Computed values

TiCl2 (R3m), sheet, 2 layers by r²SCAN+D3(BJ) → EA 3.40 eV
TiNbCo4Al2 (P-4m2), Zr substituting for Nb, 1 in 4 by HSE06 → substitution energy -0.43 eV
tetragonal CuUPO (P4/nmm, tetragonal) by PBEsol → density of states N(E) averaged over approximately E$_{F}$ ± 0.4 eV 1.176 states/eV per atom, DOS spin polarization near E$_{F}$ 82.96 %, highest spin moment of any atom 1.522 μB [measured: ordered moment 2.42 μB (for U, 2 K, neutron powder diffraction)]
β-zinc pyrovanadate (C2/m, monoclinic) by PBEsol → atomic volume 12.0 Å3/atom [measured: volume 12.71 Å³/atom (diffraction)]
AlNb$_{4}$C$_{3}$ MAX phase by HSE12 → density of states N(E) averaged over approximately E$_{F}$ ± 0.4 eV 0.226 states/eV per atom
monoclinic Mo$_{6}$TaTi$_{2}$(010) (C2/m, monoclinic), 19.8 Å thick film by r2SCAN → E$_{surf}$ 2.88 J/m^2
trigonal Al$_{2}$W$_{3}$Zr$_{3}$C$_{4}$ (P$\bar{3}$m1, trigonal) by HSE06 → density of states N(E) averaged over approximately E$_{F}$ ± 0.4 eV 0.298 states/eV per atom
BSe (boron monoselenide), Al-for-B substitution (AlB) in a sheet, site fraction 1/32 by PBEsol → EA 3.12 eV
orthorhombic AlNb$_{4}$C$_{2}$ (Cmcm, orthorhombic), Cd-for-Al substitution (CdAl), site fraction 1/4 by HISS → density of states N(E) averaged over approximately E$_{F}$ ± 0.4 eV 0.314 states/eV per atom
CdZnGeSe4 (I-4) by r²SCAN-L → computed largest E$_{g}$ near the Fermi energy 1.165 eV, computed highest occupied to lowest unoccupied eigenvalue gap 1.165 eV
monoclinic BiSc$_{2}$SbTe$_{6}$ (Pm, monoclinic) by SevenNet-0+D3(BJ) (machine-learned potential) → atomic volume 30.3 Å3/atom
tetragonal Al$_{3}$V$_{5}$(100) (I$\bar{4}$m2, tetragonal), 9.2 Å thick film by WC → work function 4.14 eV
BaCaZn2Ga2 (P-3m1) by LDA → density of states N(E) averaged over approximately E$_{F}$ ± 0.4 eV 0.518 states/eV per atom
rhombohedral PtMg$_{2}$Sr(11$\bar{2}$0) (R3m, rhombohedral), 6.9 Å thick film by vdW-DF3-opt1 → work function 3.03 eV
orthorhombic IrCa$_{2}$Sr(001) (Cmcm, orthorhombic), 13.8 Å thick film by LDA → E$_{surf}$ 0.78 J/m^2
tetragonal Al$_{10}$Ni$_{2}$ScHf (I4/mmm, tetragonal) by r2SCAN → formation energy -0.49 eV atom⁻¹